{"compound": "NbCo2Zn", "space_group": "Fm-3m", "method": "r2SCAN", "enthalpy of formation [eV per atom]": -0.18}
{"compound": "RhPd5", "space_group": "Cmmm", "method": "r2SCAN", "Rh 4d projected DOS at the Fermi level (states/eV per Rh atom)": 1.56, "Pd 4d projected DOS at the Fermi level (states/eV per Pd atom)": 0.97}
{"compound": "Sc5IrGa2", "space_group": "I4/mcm", "method": "r2SCAN", "Sc 3d projected DOS at the Fermi level (states/eV per Sc atom)": 0.75, "Ir 5d projected DOS at the Fermi level (states/eV per Ir atom)": 0.27, "Ga 4s projected DOS at the Fermi level (states/eV per Ga atom)": 0.007, "Ga 4p projected DOS at the Fermi level (states/eV per Ga atom)": 0.27}
{"compound": "RbLaHgS3", "space_group": "Cmcm", "method": "r²SCAN+rVV10", "VB1–VB2 splitting [eV]": 0.00}
{"compound": "CaCu2AlSi", "space_group": "Imm2", "method": "r2SCAN", "plasma energy ħω_p [eV]": 5.51, "root-mean-square Fermi velocity [×10⁵ m/s]": 7.19, "ρ·λ [×10⁻¹⁶ Ω m²]": 12.2, "minimum plasma frequency [eV]": 4.69, "maximum plasma energy ħω_p [eV]": 6.34, "ρ_0λ along the best axis [×10⁻¹⁶ Ω m²]": 10.5}
{"compound": "Ra3MgTaNbO9", "space_group": "P3m1", "method": "r²SCAN shifted to the HSE06 gap", "refractive index for 589 nm light polarised normal to the c axis": 2.14, "refractive index n in the crystallographic c direction at λ = 589 nm": 2.11}
{"compound": "Sr3YMg4", "space_group": "P4/mmm", "method": "r2SCAN", "atomic volume [A^3/atom]": 34.3}
{"compound": "YAuZn", "space_group": "Pnma", "method": "r2SCAN", "Im ε_inter at ħω = 0.5 eV": 83, "Im ε_inter at ħω = 0.75 eV": 57, "Im ε_inter at ħω = 1 eV": 42, "Im ε_inter at ħω = 1.25 eV": 26, "Im ε_inter at ħω = 1.5 eV": 19, "Im ε_inter at ħω = 2 eV": 12}
{"compound": "dibasic lead sulfate", "space_group": "Cmcm", "method": "r²SCAN+rVV10", "atomic volume [A^3/atom]": 17.5, "observed": "Pb3O2(SO4) (P21/m): volume 16.23 Å³/atom (diffraction)"}
{"compound": "SrFeRhSi2", "space_group": "I-4m2", "method": "r2SCAN", "enthalpy of formation [eV per atom]": -0.60}
{"compound": "alpha-platinum(IV) oxide", "space_group": "P6_3mc", "method": "r²SCAN+rVV10", "bulk modulus [GPa]": 97, "observed": "PtO2 (Pa-3): bulk modulus 314 GPa"}
{"compound": "K2MnCl5", "space_group": "I4mm", "method": "r²SCAN+U+rVV10 shifted to the HSE06 gap", "calculated offset of the absorption onset above the band gap [eV]": 0.31, "direct absorption edge (α = 10 μm⁻¹) [eV]": 2.18, "optical absorption coefficient for vertical transitions at a wavelength of 589 nm [per μm]": 0.00, "ideal solar cell efficiency η (thickness L = 0.5 μm, direct absorption) [%]": 16.3}
{"compound": "ZnSnSi2O6", "space_group": "C2/c", "method": "r2SCAN", "C44 [GPa]": 44.2, "C55 [GPa]": 61.7, "C66 [GPa]": 46.3, "C15 [GPa]": 26.3, "C25 [GPa]": 6.8, "C35 [GPa]": 24.7}
{"compound": "SrAgAu10", "space_group": "Pmmm", "method": "r2SCAN", "D(E_F) [per eV per atom]": 0.24}
{"compound": "Li2CaPuF8", "space_group": "I-4", "method": "r²SCAN+U", "convex hull distance ΔE_hull [meV atom⁻¹]": 0.0, "density [g/cm^3]": 5.08}
{"compound": "Sc6MnZn5", "space_group": "Immm", "method": "r2SCAN", "remark": "metallic, and in good metals electrons carry most of the heat", "ratio of bulk to shear moduli (K/G)": 1.76, "longitudinal elastic wave velocity (v_l) [km/s]": 5.31, "speed of sound (transverse waves) [km/s]": 3.02, "mean sound velocity v_m [km/s]": 3.36, "characteristic Debye temperature Θ [K]": 376, "κ_L,min [W m-1 K-1]": 0.90}